Relaxed structures from a DFT study of Ni on Al's site in AlN (P63mc)

They can include metastable forms and reference structures, such as a clean host or a free molecule. Learned potentials proposed many of the starting structures, and made any amorphous part.

A periodic cell (Al31N32Ni, charge -3), relaxed in r2SCAN:
64
Lattice="7.7677 2.6908 -4.9791 -1.5535 8.0724 -4.9791 7.7677 2.6908 4.9791" pbc="T T T"
N 7.776 9.839 -8.037
N 4.641 9.85 -8.037
Al 6.206 8.969 -7.45
Al 3.085 8.976 -7.431
N 7.738 6.441 -5.683
N 4.634 6.288 -5.553
N 6.188 8.981 -5.558
N 9.342 8.936 -5.542
N 3.089 8.983 -5.534
N 10.89 11.626 -5.543
Al 4.695 4.475 -4.975
Al 6.231 7.142 -4.975
Al -0.023 7.222 -4.969
Al 3.084 7.19 -4.962
Al 7.776 9.836 -4.983
Al 10.867 9.849 -4.958
Al 4.64 9.863 -4.952
Al 12.438 12.602 -4.968
Al 9.276 7.066 -4.94
Ni 8.065 4.681 -4.617
N 1.563 4.481 -3.095
N 4.643 4.485 -3.066
N 3.105 7.169 -3.058
N 6.199 7.19 -3.065
N 12.418 7.194 -3.072
N 7.763 9.847 -3.095
N 4.669 9.858 -3.067
N 10.865 9.875 -3.055
N 13.951 9.875 -3.096
N 10.916 4.484 -3.025
N 9.339 7.208 -3.03
N 7.729 4.446 -2.683
Al 3.097 3.585 -2.484
Al 6.186 3.569 -2.459
Al 9.312 3.59 -2.511
Al 7.771 6.249 -2.532
Al 1.552 6.251 -2.458
Al 4.668 6.27 -2.482
Al 10.878 6.283 -2.46
Al 3.129 8.967 -2.455
Al 6.218 8.976 -2.478
Al 9.31 8.984 -2.458
Al 12.422 8.975 -2.469
N 1.678 0.806 -0.696
N 3.122 3.6 -0.596
N 9.37 3.551 -0.567
N 13.857 6.212 -0.632
N 4.66 6.275 -0.582
N 7.758 6.321 -0.576
N 10.856 6.281 -0.572
N 6.208 8.97 -0.581
N 9.316 8.965 -0.565
N 6.16 3.562 -0.545
Al 7.767 4.477 -0.114
Al 2.998 1.814 0.04
Al 4.647 4.481 0.021
Al 10.893 4.479 -0.003
Al 6.211 7.186 -0.001
Al 9.312 7.179 -0.001
N 7.76 4.484 1.828
N 10.883 4.496 1.885
Al 6.232 3.601 2.532
Al 9.303 3.594 2.477
Al 7.758 6.264 2.474

A periodic cell (Al31N32Ni, charge -2, atomic moments summing to 1 μB), relaxed in r2SCAN:
64
Lattice="7.7677 2.6908 -4.9791 -1.5535 8.0724 -4.9791 7.7677 2.6908 4.9791" pbc="T T T"
N 4.656 9.864 -8.049
N 7.773 9.858 -8.045
Al 3.105 8.976 -7.456
Al 6.212 8.974 -7.457
N 4.645 6.287 -5.565
N 7.757 6.44 -5.624
N 3.125 8.974 -5.56
N 6.199 8.988 -5.564
N 9.342 8.975 -5.561
N 10.879 11.639 -5.561
Al 4.674 4.481 -4.98
Al -0.008 7.198 -4.977
Al 3.094 7.182 -4.977
Al 6.223 7.164 -4.98
Al 9.298 7.151 -4.978
Al 4.658 9.874 -4.971
Al 7.772 9.853 -4.981
Al 10.875 9.866 -4.969
Al 12.438 12.589 -4.978
Ni 7.786 4.472 -4.894
N 1.561 4.485 -3.082
N 4.654 4.487 -3.071
N 10.884 4.483 -3.066
N 3.106 7.175 -3.074
N 6.208 7.179 -3.07
N 9.32 7.18 -3.071
N 12.41 7.187 -3.087
N 4.663 9.859 -3.082
N 7.766 9.85 -3.09
N 10.869 9.869 -3.066
N 13.962 9.875 -3.087
N 7.77 4.483 -2.864
Al -0.006 3.59 -2.47
Al 3.106 3.586 -2.487
Al 6.226 3.594 -2.487
Al 9.313 3.591 -2.482
Al 1.554 6.27 -2.478
Al 4.665 6.275 -2.489
Al 7.768 6.265 -2.487
Al 10.869 6.277 -2.478
Al 3.114 8.973 -2.478
Al 6.214 8.97 -2.487
Al 9.314 8.966 -2.477
Al 12.426 8.97 -2.48
N 1.702 0.811 -0.649
N 3.109 3.59 -0.591
N 6.19 3.585 -0.566
N 9.344 3.574 -0.565
N 13.836 6.206 -0.645
N 4.658 6.279 -0.589
N 7.757 6.3 -0.566
N 10.85 6.281 -0.585
N 6.212 8.966 -0.59
N 9.325 8.95 -0.582
Al 3.084 1.789 0.002
Al 4.649 4.484 0.003
Al 7.768 4.484 -0.029
Al 10.887 4.486 -0.002
Al 6.208 7.184 0.003
Al 9.312 7.173 0.008
N 7.767 4.485 1.888
N 10.887 4.494 1.889
Al 6.209 3.591 2.509
Al 9.327 3.584 2.502

A periodic cell (Al31N32Ni, charge +1, net moment 2 μB), relaxed in HSE06 with forces of up to 0.20 eV/Å left:
64
Lattice="7.7677 2.6908 -4.9791 -1.5535 8.0724 -4.9791 7.7677 2.6908 4.9791" pbc="T T T"
N 4.659 9.854 -8.052
N 7.764 9.856 -8.051
Al 3.101 8.96 -7.461
Al 6.214 8.96 -7.457
N 4.657 6.281 -5.563
N 3.108 8.971 -5.561
N 6.214 8.971 -5.56
N 9.318 8.972 -5.563
N 10.87 11.66 -5.562
N 7.767 6.298 -5.534
Al 4.633 4.503 -4.964
Ni 7.765 4.485 -4.994
Al 3.101 7.178 -4.973
Al 6.184 7.189 -4.963
Al 9.348 7.191 -4.962
Al 4.662 9.867 -4.98
Al 7.766 9.866 -4.977
Al 10.872 9.867 -4.972
Al 12.427 12.526 -4.963
N 1.543 4.48 -3.071
N 4.648 4.49 -3.073
N 7.77 4.484 -3.086
N 10.882 4.492 -3.071
N 3.102 7.178 -3.074
N 6.202 7.183 -3.072
N 9.33 7.183 -3.072
N 12.436 7.174 -3.072
N 4.659 9.877 -3.071
N 7.766 9.874 -3.067
N 10.875 9.866 -3.074
N 13.986 9.86 -3.072
Al 3.098 3.586 -2.484
Al 6.166 3.559 -2.5
Al 9.369 3.56 -2.494
Al 1.556 6.275 -2.483
Al 4.65 6.283 -2.478
Al 7.767 6.334 -2.5
Al 10.882 6.283 -2.478
Al 3.111 8.968 -2.482
Al 6.211 8.977 -2.484
Al 9.326 8.978 -2.482
Al 12.426 8.97 -2.486
N 3.112 3.59 -0.583
N 6.226 3.594 -0.602
N 9.31 3.593 -0.598
N 4.658 6.279 -0.58
N 7.768 6.264 -0.602
N 10.872 6.276 -0.581
N 13.963 6.268 -0.557
N 6.213 8.962 -0.583
N 9.319 8.966 -0.583
N 1.567 0.888 -0.548
Al 3.132 1.811 0.018
Al 4.664 4.491 -0.001
Al 7.767 4.484 0.016
Al 10.873 4.485 0.002
Al 6.21 7.168 -0.001
Al 9.32 7.173 0
Al 7.764 9.835 0.018
N 7.766 4.485 1.92
N 10.866 4.481 1.912
Al 6.213 3.589 2.486
Al 9.319 3.588 2.486
Al 7.765 6.278 2.485

A periodic cell (Al31N32Ni, charge -3), relaxed in HSE06:
64
Lattice="7.7677 2.6908 -4.9791 -1.5535 8.0724 -4.9791 7.7677 2.6908 4.9791" pbc="T T T"
N 4.645 9.842 -8.039
N 7.779 9.828 -8.033
Al 3.094 8.973 -7.43
Al 6.209 8.953 -7.444
N 7.751 6.508 -5.762
N 4.636 6.286 -5.556
N 9.347 8.944 -5.537
N 3.113 8.973 -5.534
N 6.194 8.973 -5.547
N 10.886 11.621 -5.544
Al 4.706 4.476 -4.969
Al 6.245 7.11 -4.95
Al -0.005 7.203 -4.968
Al 3.091 7.18 -4.961
Al 7.777 9.827 -4.965
Al 10.869 9.847 -4.955
Al 4.655 9.86 -4.952
Al 12.433 12.589 -4.972
Al 9.269 7.077 -4.933
Ni 7.804 4.981 -4.606
N 1.573 4.48 -3.119
N 4.647 4.483 -3.056
N 3.096 7.171 -3.058
N 12.423 7.192 -3.077
N 4.661 9.864 -3.068
N 7.762 9.855 -3.075
N 10.867 9.878 -3.053
N 13.945 9.872 -3.121
N 10.895 4.48 -3.043
N 6.176 7.215 -3.033
N 9.36 7.22 -3.018
N 7.776 4.386 -2.739
Al 7.772 6.226 -2.589
Al 3.096 3.585 -2.48
Al 6.203 3.564 -2.471
Al 9.342 3.554 -2.462
Al 1.553 6.239 -2.455
Al 4.659 6.274 -2.479
Al 10.886 6.282 -2.459
Al 3.122 8.97 -2.46
Al 6.21 8.986 -2.466
Al 9.314 8.986 -2.453
Al 12.424 8.973 -2.473
N 1.678 0.81 -0.636
N 3.112 3.585 -0.584
N 6.168 3.561 -0.555
N 13.847 6.196 -0.636
N 4.653 6.268 -0.583
N 7.761 6.302 -0.594
N 10.867 6.267 -0.571
N 6.213 8.973 -0.574
N 9.324 8.957 -0.563
N 9.377 3.543 -0.548
Al 7.772 4.47 -0.107
Al 3.042 1.789 0.02
Al 4.647 4.474 0.017
Al 10.897 4.475 0.016
Al 6.213 7.179 -0.025
Al 9.318 7.166 -0.023
N 7.766 4.473 1.83
N 10.882 4.49 1.905
Al 7.76 6.269 2.419
Al 6.23 3.602 2.532
Al 9.301 3.595 2.528

A periodic cell (Al31N32Ni, charge +3), relaxed in HSE06 with forces of up to 0.11 eV/Å left:
64
Lattice="7.7677 2.6908 -4.9791 -1.5535 8.0724 -4.9791 7.7677 2.6908 4.9791" pbc="T T T"
N 4.658 9.847 -8.052
N 7.764 9.854 -8.055
Al 6.217 8.954 -7.454
N 4.642 6.29 -5.567
N 6.221 8.944 -5.559
N 3.082 8.976 -5.567
N 9.308 8.951 -5.569
N 10.883 11.68 -5.569
N 7.778 6.18 -5.546
Ni 7.765 4.486 -4.984
Al 3.084 7.189 -4.966
Al 4.66 9.861 -4.995
Al 7.764 9.857 -4.981
Al 10.877 9.865 -4.974
Al 4.619 4.544 -4.944
Al 6.143 7.183 -4.944
Al 9.398 7.193 -4.94
Al 12.452 12.481 -4.941
N 7.766 4.485 -3.193
N 1.544 4.475 -3.084
N 4.65 4.489 -3.077
N 10.884 4.494 -3.075
N 3.105 7.177 -3.07
N 6.205 7.183 -3.077
N 9.336 7.188 -3.072
N 12.44 7.172 -3.072
N 4.664 9.88 -3.084
N 7.762 9.878 -3.07
N 10.878 9.865 -3.084
N 13.99 9.858 -3.073
Al 6.143 3.543 -2.502
Al 9.395 3.545 -2.498
Al 3.095 3.586 -2.489
Al 1.562 6.266 -2.492
Al 4.652 6.284 -2.47
Al 10.889 6.284 -2.474
Al 7.771 6.363 -2.502
Al 3.123 8.968 -2.492
Al 6.209 8.981 -2.49
Al 9.327 8.993 -2.488
Al 12.425 8.971 -2.492
Al 10.857 11.644 -2.488
N 1.458 0.951 -0.568
N 3.121 3.595 -0.59
N 6.229 3.588 -0.625
N 9.327 3.584 -0.619
N 4.66 6.279 -0.579
N 7.776 6.265 -0.625
N 10.9 6.284 -0.579
N 14.072 6.319 -0.567
N 6.215 8.953 -0.591
N 9.303 8.987 -0.588
Al 3.154 1.851 0.037
Al 4.676 4.495 -0.007
Al 7.778 4.479 -0.044
Al 10.88 4.491 -0.002
Al 6.213 7.156 -0.008
Al 9.326 7.178 -0.015
Al 7.742 9.796 0.036
N 7.767 4.486 1.848
N 10.861 4.484 1.91
Al 6.234 3.599 2.395
Al 9.3 3.6 2.396
Al 7.768 6.257 2.395

A periodic cell (Al31N32Ni, charge +1, net moment 4 μB), relaxed in HSE06:
64
Lattice="7.7677 2.6908 -4.9791 -1.5535 8.0724 -4.9791 7.7677 2.6908 4.9791" pbc="T T T"
N 7.764 9.862 -8.053
N 4.656 9.861 -8.046
Al 3.099 8.963 -7.459
Al 6.213 8.965 -7.458
N 4.654 6.283 -5.561
N 7.78 6.29 -5.577
N 3.103 8.972 -5.559
N 6.216 8.962 -5.56
N 9.32 8.965 -5.562
N 10.875 11.663 -5.56
Al 4.632 4.51 -4.955
Ni 7.763 4.48 -4.982
Al 3.099 7.181 -4.967
Al 6.187 7.18 -4.961
Al 9.351 7.186 -4.953
Al 4.661 9.863 -4.975
Al 7.767 9.861 -4.975
Al 10.874 9.866 -4.969
Al 12.433 12.521 -4.955
N 1.55 4.483 -3.074
N 4.654 4.487 -3.067
N 7.761 4.484 -3.064
N 10.875 4.488 -3.067
N 3.105 7.177 -3.069
N 6.208 7.179 -3.074
N 9.324 7.178 -3.066
N 12.431 7.174 -3.066
N 4.659 9.873 -3.07
N 7.765 9.868 -3.073
N 10.873 9.866 -3.071
N 13.979 9.866 -3.074
Al 3.1 3.587 -2.481
Al 6.181 3.569 -2.478
Al 9.347 3.567 -2.482
Al 1.555 6.275 -2.484
Al 4.656 6.282 -2.475
Al 7.763 6.313 -2.484
Al 10.878 6.28 -2.474
Al 3.11 8.968 -2.48
Al 6.212 8.974 -2.485
Al 9.321 8.976 -2.482
Al 12.425 8.971 -2.484
N 1.568 0.903 -0.594
N 3.111 3.59 -0.58
N 6.215 3.586 -0.587
N 9.322 3.585 -0.589
N 4.659 6.278 -0.579
N 7.768 6.276 -0.591
N 10.877 6.28 -0.577
N 13.963 6.269 -0.57
N 6.214 8.965 -0.585
N 9.316 8.976 -0.582
Al 3.13 1.815 0.025
Al 4.664 4.49 0.007
Al 7.769 4.483 -0.008
Al 10.875 4.487 0.007
Al 6.21 7.17 0.003
Al 9.32 7.177 0.003
Al 7.758 9.841 0.018
N 7.765 4.486 1.893
N 10.87 4.486 1.909
Al 6.22 3.592 2.463
Al 9.316 3.59 2.457
Al 7.765 6.275 2.456

A periodic cell (Al31N32Ni, charge +3), relaxed in DD-RSH-CAM:
64
Lattice="7.7677 2.6908 -4.9791 -1.5535 8.0724 -4.9791 7.7677 2.6908 4.9791" pbc="T T T"
N 7.763 9.855 -8.057
N 4.659 9.849 -8.049
Al 6.218 8.951 -7.455
N 4.644 6.288 -5.572
N 6.222 8.944 -5.563
N 9.307 8.95 -5.569
N 3.08 8.974 -5.567
N 10.884 11.681 -5.569
N 7.777 6.176 -5.541
Ni 7.767 4.485 -4.98
Al 3.087 7.187 -4.966
Al 4.66 9.857 -4.992
Al 7.764 9.857 -4.982
Al 10.877 9.865 -4.974
Al 4.612 4.547 -4.942
Al 6.135 7.187 -4.942
Al 9.405 7.195 -4.935
Al 12.453 12.474 -4.935
N 7.767 4.485 -3.198
N 1.545 4.477 -3.081
N 4.652 4.489 -3.078
N 10.882 4.494 -3.078
N 3.102 7.178 -3.071
N 6.206 7.18 -3.078
N 9.336 7.185 -3.07
N 12.444 7.173 -3.074
N 4.663 9.878 -3.081
N 7.763 9.879 -3.07
N 10.873 9.867 -3.084
N 13.992 9.854 -3.074
Al 6.139 3.541 -2.498
Al 9.4 3.542 -2.496
Al 3.097 3.586 -2.493
Al 1.56 6.268 -2.49
Al 4.649 6.285 -2.472
Al 10.893 6.284 -2.476
Al 7.771 6.367 -2.498
Al 3.119 8.969 -2.49
Al 6.211 8.979 -2.492
Al 9.326 8.992 -2.487
Al 12.422 8.973 -2.498
Al 10.858 11.644 -2.487
N 1.448 0.957 -0.561
N 3.122 3.598 -0.593
N 6.231 3.584 -0.622
N 9.324 3.586 -0.619
N 4.659 6.279 -0.584
N 7.779 6.266 -0.623
N 10.901 6.284 -0.584
N 14.077 6.322 -0.561
N 6.213 8.951 -0.593
N 9.304 8.99 -0.588
Al 3.158 1.856 0.036
Al 4.678 4.498 -0.01
Al 7.776 4.479 -0.042
Al 10.881 4.492 -0.003
Al 6.211 7.154 -0.01
Al 9.329 7.18 -0.013
Al 7.739 9.79 0.036
N 7.767 4.485 1.849
N 10.861 4.483 1.909
Al 6.235 3.597 2.392
Al 9.3 3.6 2.393
Al 7.77 6.256 2.392

A periodic cell (Al31N32Ni, charge +3), relaxed in DD-RSH-CAM with forces of up to 0.12 eV/Å left:
64
Lattice="7.7677 2.6908 -4.9791 -1.5535 8.0724 -4.9791 7.7677 2.6908 4.9791" pbc="T T T"
N 7.766 9.86 -8.054
N 4.659 9.858 -8.048
Al 6.216 8.966 -7.46
N 4.653 6.283 -5.566
N 7.769 6.327 -5.571
N 3.114 8.967 -5.564
N 6.218 8.97 -5.562
N 9.314 8.968 -5.566
N 10.872 11.666 -5.566
Ni 7.773 4.48 -5.058
Al 4.594 4.527 -4.95
Al 3.098 7.18 -4.966
Al 4.666 9.867 -4.992
Al 7.766 9.863 -4.988
Al 10.877 9.865 -4.967
Al 6.143 7.211 -4.949
Al 9.395 7.209 -4.938
Al 12.435 12.476 -4.939
N 7.766 4.486 -3.161
N 1.547 4.479 -3.071
N 4.653 4.488 -3.075
N 10.879 4.489 -3.075
N 3.106 7.176 -3.069
N 6.208 7.181 -3.074
N 9.328 7.181 -3.068
N 12.431 7.178 -3.071
N 4.662 9.875 -3.07
N 7.764 9.871 -3.064
N 10.872 9.868 -3.077
N 13.981 9.863 -3.071
Al 3.104 3.59 -2.482
Al 6.167 3.561 -2.498
Al 9.37 3.559 -2.496
Al 1.561 6.277 -2.488
Al 4.652 6.283 -2.48
Al 7.767 6.333 -2.498
Al 10.878 6.279 -2.482
Al 3.112 8.963 -2.488
Al 6.211 8.971 -2.482
Al 9.331 8.979 -2.483
Al 12.418 8.976 -2.488
Al 10.872 11.647 -2.483
N 1.606 0.867 -0.587
N 3.119 3.593 -0.584
N 6.225 3.591 -0.605
N 9.32 3.588 -0.602
N 4.658 6.28 -0.581
N 7.77 6.267 -0.605
N 10.875 6.274 -0.584
N 13.94 6.253 -0.592
N 6.215 8.957 -0.584
N 9.326 8.965 -0.585
Al 3.182 1.834 0.029
Al 4.67 4.497 -0.013
Al 7.771 4.482 -0.034
Al 10.877 4.487 -0.009
Al 6.208 7.161 -0.013
Al 9.323 7.17 -0.013
Al 7.769 9.781 0.03
N 7.765 4.486 1.883
N 10.87 4.486 1.915
Al 6.216 3.597 2.379
Al 9.312 3.594 2.369
Al 7.762 6.272 2.379

A periodic cell (Al31N32Ni, charge +2, net moment 1 μB), relaxed in DD-RSH-CAM:
64
Lattice="7.7677 2.6908 -4.9791 -1.5535 8.0724 -4.9791 7.7677 2.6908 4.9791" pbc="T T T"
N 7.766 9.86 -8.052
N 4.658 9.862 -8.039
Al 3.099 8.96 -7.458
Al 6.216 8.964 -7.453
N 4.648 6.285 -5.561
N 7.75 6.3 -5.56
N 3.111 8.969 -5.561
N 6.214 8.965 -5.558
N 9.312 8.959 -5.562
N 10.878 11.672 -5.562
Ni 7.836 4.444 -5.031
Al 3.096 7.181 -4.965
Al 4.661 9.866 -4.979
Al 7.761 9.858 -4.972
Al 10.876 9.865 -4.964
Al 4.61 4.523 -4.947
Al 6.155 7.198 -4.947
Al 9.375 7.192 -4.93
Al 12.44 12.501 -4.93
N 1.54 4.477 -3.067
N 4.645 4.49 -3.066
N 7.749 4.495 -3.057
N 10.879 4.489 -3.073
N 3.099 7.18 -3.067
N 6.201 7.186 -3.066
N 9.323 7.179 -3.06
N 12.427 7.18 -3.073
N 4.66 9.881 -3.067
N 7.765 9.865 -3.072
N 10.871 9.868 -3.074
N 13.977 9.865 -3.073
Al 3.094 3.585 -2.48
Al 6.15 3.562 -2.475
Al 9.384 3.551 -2.483
Al 1.555 6.27 -2.484
Al 4.646 6.286 -2.472
Al 7.757 6.346 -2.475
Al 10.88 6.279 -2.474
Al 3.114 8.971 -2.484
Al 6.21 8.981 -2.48
Al 9.325 8.98 -2.479
Al 12.419 8.974 -2.484
N 1.593 0.874 -0.594
N 3.107 3.587 -0.58
N 6.217 3.592 -0.588
N 9.319 3.588 -0.597
N 4.655 6.281 -0.579
N 7.765 6.272 -0.588
N 10.877 6.28 -0.579
N 13.955 6.282 -0.581
N 6.213 8.969 -0.58
N 9.323 8.965 -0.582
Al 3.153 1.813 0.021
Al 4.658 4.496 0.001
Al 7.771 4.482 -0.007
Al 10.878 4.493 0.007
Al 6.202 7.171 0.001
Al 9.321 7.174 0
Al 7.773 9.816 0.021
N 7.772 4.481 1.903
N 10.874 4.487 1.906
Al 6.212 3.603 2.426
Al 9.334 3.579 2.446
Al 7.753 6.272 2.425

A periodic cell (Al31N32Ni, net moment 3 μB), relaxed in DD-RSH-CAM:
64
Lattice="7.7677 2.6908 -4.9791 -1.5535 8.0724 -4.9791 7.7677 2.6908 4.9791" pbc="T T T"
N 4.657 9.866 -8.051
N 7.768 9.865 -8.049
Al 3.105 8.969 -7.461
Al 6.213 8.97 -7.461
N 4.658 6.279 -5.561
N 7.765 6.314 -5.575
N 3.11 8.969 -5.561
N 6.213 8.973 -5.563
N 9.323 8.971 -5.561
N 10.874 11.656 -5.561
Al 4.651 4.487 -4.971
Ni 7.765 4.485 -4.978
Al 0.001 7.169 -4.97
Al 3.104 7.176 -4.973
Al 6.207 7.182 -4.971
Al 9.324 7.18 -4.971
Al 4.66 9.867 -4.973
Al 7.768 9.864 -4.973
Al 10.874 9.866 -4.972
Al 12.425 12.552 -4.971
N 1.553 4.486 -3.075
N 4.656 4.485 -3.071
N 10.876 4.485 -3.07
N 3.106 7.176 -3.073
N 6.211 7.178 -3.071
N 9.319 7.177 -3.072
N 12.423 7.178 -3.075
N 4.659 9.865 -3.075
N 7.766 9.864 -3.075
N 10.872 9.867 -3.072
N 13.976 9.869 -3.075
N 7.766 4.485 -3.036
Al -0.002 3.591 -2.492
Al 3.104 3.586 -2.483
Al 6.207 3.585 -2.479
Al 9.326 3.584 -2.478
Al 1.555 6.277 -2.482
Al 4.659 6.278 -2.484
Al 7.766 6.284 -2.479
Al 10.873 6.279 -2.482
Al 3.109 8.968 -2.482
Al 6.213 8.972 -2.483
Al 9.32 8.97 -2.482
Al 12.426 8.97 -2.483
N 1.584 0.879 -0.595
N 3.107 3.588 -0.582
N 6.21 3.587 -0.579
N 9.323 3.586 -0.578
N 4.659 6.279 -0.584
N 7.766 6.281 -0.579
N 10.87 6.277 -0.584
N 13.949 6.262 -0.596
N 6.213 8.969 -0.582
N 9.322 8.966 -0.582
Al 3.112 1.795 0.009
Al 4.658 4.486 0.006
Al 7.766 4.485 0.002
Al 10.876 4.485 0.006
Al 6.211 7.176 0.006
Al 9.32 7.175 0.006
N 7.765 4.485 1.906
N 10.875 4.486 1.904
Al 6.209 3.587 2.487
Al 9.323 3.586 2.488

A periodic cell (Al31N32Ni, charge -1, net moment 2 μB), relaxed in DD-RSH-CAM:
64
Lattice="7.7677 2.6908 -4.9791 -1.5535 8.0724 -4.9791 7.7677 2.6908 4.9791" pbc="T T T"
N 4.655 9.869 -8.053
N 7.77 9.863 -8.047
Al 3.108 8.974 -7.458
Al 6.21 8.975 -7.462
N 4.655 6.282 -5.561
N 7.755 6.407 -5.6
N 3.133 8.969 -5.561
N 6.207 8.989 -5.566
N 9.336 8.981 -5.563
N 10.871 11.641 -5.563
Ni 7.784 4.474 -4.992
Al 0.018 7.169 -4.975
Al 3.105 7.176 -4.978
Al 6.216 7.185 -4.977
Al 9.306 7.181 -4.979
Al 4.665 9.873 -4.971
Al 7.771 9.859 -4.977
Al 10.877 9.865 -4.969
Al 12.416 12.566 -4.979
N 1.557 4.488 -3.078
N 4.651 4.486 -3.069
N 10.878 4.483 -3.068
N 3.105 7.176 -3.077
N 6.207 7.181 -3.069
N 9.316 7.178 -3.074
N 12.411 7.186 -3.083
N 4.659 9.861 -3.078
N 7.766 9.855 -3.084
N 10.868 9.87 -3.069
N 13.964 9.875 -3.083
N 7.767 4.485 -2.944
Al -0.007 3.603 -2.475
Al 3.103 3.587 -2.482
Al 6.22 3.596 -2.479
Al 9.313 3.592 -2.47
Al 1.555 6.277 -2.48
Al 4.66 6.277 -2.489
Al 7.762 6.268 -2.48
Al 10.867 6.278 -2.482
Al 3.108 8.968 -2.48
Al 6.212 8.972 -2.483
Al 9.316 8.965 -2.479
Al 12.424 8.971 -2.479
N 1.69 0.817 -0.63
N 3.103 3.584 -0.581
N 6.199 3.588 -0.566
N 9.332 3.581 -0.56
N 13.863 6.224 -0.621
N 4.658 6.279 -0.588
N 7.759 6.29 -0.567
N 10.854 6.274 -0.586
N 9.333 8.945 -0.582
N 6.215 8.974 -0.582
Al 3.121 1.78 0.004
Al 4.651 4.486 0.005
Al 7.765 4.486 -0.002
Al 10.882 4.484 0.002
Al 6.207 7.182 0.005
Al 9.316 7.167 0.008
Al 12.421 7.169 0.002
N 7.765 4.485 1.915
N 10.884 4.492 1.895
Al 6.196 3.586 2.504
Al 9.337 3.579 2.495

A periodic cell (Al31N32Ni, charge -2, net moment 1 μB), relaxed in DD-RSH-CAM with forces of up to 0.16 eV/Å left:
64
Lattice="7.7677 2.6908 -4.9791 -1.5535 8.0724 -4.9791 7.7677 2.6908 4.9791" pbc="T T T"
N 4.653 9.863 -8.04
N 7.769 9.856 -8.035
Al 3.102 8.979 -7.439
Al 6.206 8.972 -7.45
N 4.641 6.286 -5.553
N 7.74 6.489 -5.635
N 6.193 8.997 -5.555
N 3.126 8.975 -5.544
N 9.343 8.97 -5.547
N 10.876 11.629 -5.545
Al 9.294 7.145 -4.967
Al 0.002 7.175 -4.97
Al 3.092 7.181 -4.967
Al 6.21 7.182 -4.974
Al 7.773 9.847 -4.972
Al 4.654 9.876 -4.957
Al 10.87 9.861 -4.956
Al 12.423 12.588 -4.973
Ni 7.968 4.599 -4.882
N 1.56 4.486 -3.074
N 4.65 4.487 -3.063
N 10.888 4.48 -3.052
N 3.1 7.174 -3.064
N 6.206 7.178 -3.061
N 9.318 7.181 -3.057
N 12.409 7.187 -3.077
N 7.762 9.84 -3.085
N 4.661 9.856 -3.071
N 10.865 9.871 -3.053
N 13.95 9.875 -3.081
N 7.769 4.481 -2.816
Al -0.014 3.598 -2.473
Al 3.104 3.584 -2.479
Al 6.221 3.594 -2.476
Al 9.315 3.591 -2.459
Al 1.551 6.268 -2.462
Al 4.659 6.275 -2.485
Al 7.767 6.263 -2.464
Al 10.868 6.276 -2.47
Al 3.114 8.969 -2.461
Al 6.21 8.969 -2.474
Al 9.312 8.965 -2.465
Al 12.419 8.967 -2.468
N 1.728 0.771 -0.657
N 3.11 3.589 -0.584
N 6.185 3.583 -0.554
N 13.821 6.195 -0.636
N 4.653 6.278 -0.583
N 10.845 6.274 -0.576
N 9.329 8.938 -0.569
N 6.208 8.963 -0.577
N 9.346 3.566 -0.545
N 7.753 6.304 -0.547
Al 3.075 1.784 0.013
Al 4.649 4.484 0.015
Al 7.766 4.483 -0.024
Al 10.886 4.481 0.009
Al 6.2 7.182 0.014
Al 9.315 7.166 0.02
Al 12.438 7.161 0.003
N 7.766 4.485 1.896
N 10.885 4.491 1.898
Al 6.209 3.589 2.534
Al 9.326 3.573 2.503

A periodic cell (Al31N32Ni, charge -3), relaxed in DD-RSH-CAM with forces of up to 0.12 eV/Å left:
64
Lattice="7.7677 2.6908 -4.9791 -1.5535 8.0724 -4.9791 7.7677 2.6908 4.9791" pbc="T T T"
N 4.645 9.842 -8.04
N 7.779 9.829 -8.032
Al 3.096 8.972 -7.434
Al 6.21 8.953 -7.449
N 7.75 6.496 -5.773
N 4.637 6.282 -5.557
N 6.197 8.971 -5.55
N 9.344 8.943 -5.539
N 3.122 8.97 -5.539
N 10.881 11.614 -5.548
Al 4.698 4.471 -4.968
Al 0.003 7.198 -4.968
Al 3.095 7.179 -4.96
Al 7.777 9.828 -4.965
Al 10.868 9.843 -4.954
Al 4.66 9.858 -4.953
Al 12.424 12.582 -4.972
Al 6.246 7.115 -4.946
Al 9.266 7.083 -4.926
Ni 7.782 5.059 -4.579
N 1.575 4.477 -3.12
N 4.649 4.485 -3.053
N 3.093 7.167 -3.058
N 12.422 7.19 -3.077
N 4.66 9.869 -3.071
N 7.762 9.851 -3.077
N 10.87 9.878 -3.053
N 13.946 9.872 -3.126
N 10.896 4.479 -3.045
N 6.166 7.227 -3.024
N 9.373 7.231 -3.008
N 7.775 4.381 -2.765
Al 7.774 6.24 -2.585
Al 3.097 3.583 -2.478
Al 6.205 3.561 -2.467
Al 9.341 3.554 -2.46
Al 1.55 6.237 -2.458
Al 4.658 6.279 -2.477
Al 10.886 6.282 -2.455
Al 3.124 8.967 -2.463
Al 6.206 8.991 -2.464
Al 12.428 8.971 -2.475
Al 9.319 8.989 -2.448
N 1.709 0.793 -0.646
N 9.372 3.544 -0.55
N 3.111 3.583 -0.58
N 6.17 3.561 -0.555
N 13.821 6.179 -0.644
N 4.651 6.264 -0.582
N 7.757 6.296 -0.587
N 10.863 6.266 -0.567
N 6.213 8.978 -0.573
N 9.329 8.953 -0.562
Al 7.771 4.469 -0.095
Al 3.058 1.782 0.016
Al 4.646 4.473 0.019
Al 10.895 4.474 0.013
Al 6.208 7.181 -0.029
Al 9.317 7.165 -0.024
N 7.769 4.468 1.84
N 10.885 4.492 1.901
Al 7.759 6.269 2.41
Al 6.225 3.6 2.533
Al 9.311 3.589 2.527
